First-principles data

formula, space group, case, theory, computed band gap [eV], measured
CdZn4S5, R3m, -, PBEsol, 1.53, "CdZn4S5 (alloy, F-43m): band gap 3.25 eV (film, 190 nm, optical absorption)"
gallium aluminum phosphide Ga5AlP6, "P3m1, no. 156", -, HSE06@PBE, 2.29, -
zirconium sulfide ZrS2, -, "isolated sheet, biaxial strain ε∥ = +0.75%", HSEsol, 2.10, -
Sn2WMoSe8, Imm2, -1.2% uniaxial strain along [001], SCAN, 0.00, -
PtPdTe2Se2, "P3m1, no. 156", +2% [11-20] uniaxial strain, PBEsol, 0.00, -
hafnium niobium nitride HfNb3N4, "C2/c, no. 15", -, revPBE, 0.00, -
gallium telluride GaTe, -, "isolated sheet, biaxial strain ε∥ = +0.8%", HSE06, 2.05, -
zinc-blende CdTe, F-43m, +0.75% biaxial strain in the (001) plane, LDA, 0.62, "unstrained CdTe (zinc blende, F-43m): band gap 1.47 eV (298 K)"
TaWMo intermetallic, "P3m1, no. 156", -, PBE, 0.00, -
indium aluminum carbide InAl3C3, "P-6m2, no. 187", with the lattice vectors of InGa3C3, PBE, 0.00, -
GeSnO3, Amm2, -, HSE06@PBE, 2.08, -
Rb2LiLuCl6, R-3m, -, HSE06, 6.65, -